First-principles data

ordered In₀.₂Ga₀.₈As (space group R3m) / PET-OMat-S (machine-learned potential) (remark: without LO-TO splitting) / highest optical phonon frequency at Γ 255 cm⁻¹
N5 Ti2 V2 Zr1 (space group Immm) / SevenNet-l3i5 (machine-learned potential) (remark: without LO-TO splitting) / highest optical phonon frequency at Γ 583 cm⁻¹
Ge1 S1 Se1, free-standing 2D crystal / r²SCAN (remark: without LO-TO splitting) / highest optical phonon frequency at Γ 381 cm⁻¹
zirconium nitride (space group Fm3̄m), at the lattice parameters of TiN / GGA-PBEsol (remark: without LO-TO splitting) / highest optical phonon frequency at Γ 739 cm⁻¹
Fe1 H6 Pb2 (space group Fm3̄m) / MACE-MPA-0 (machine-learned potential) (remark: without LO-TO splitting) / highest optical phonon frequency at Γ 1642 cm⁻¹
B2 N1 P1 (space group R3m), (0001)-plane biaxial strain: +2% / GGA-PBE (remark: without LO-TO splitting) / highest optical phonon frequency at Γ 957 cm⁻¹
wurtzite gallium arsenide (space group P6₃mc), (0001)-plane biaxial strain: +1.5% / GGA-PBE (remark: without LO-TO splitting) / highest optical phonon frequency at Γ 245 cm⁻¹; vs experiment: GaAs (P63mc): highest zone-centre phonon 267 cm⁻¹ (nanostructure, Raman scattering at room temperature)
Sb2Te3, sheet, +1.5% biaxial strain in its plane / LDA (remark: without LO-TO splitting) / highest optical phonon frequency at Γ 174 cm⁻¹